DFT results

Ca1 Ga2 in #194; PBE; cell length a 4.503 Å; c-axis lattice parameter 7.374 Å; density 4.604 g/cm3; mean distance to the closest neighbouring atom 2.789 Å; shortest interatomic distance 2.676 Å; vs experiment: a = 4.471, c = 7.392 Å (Guinier powder XRD)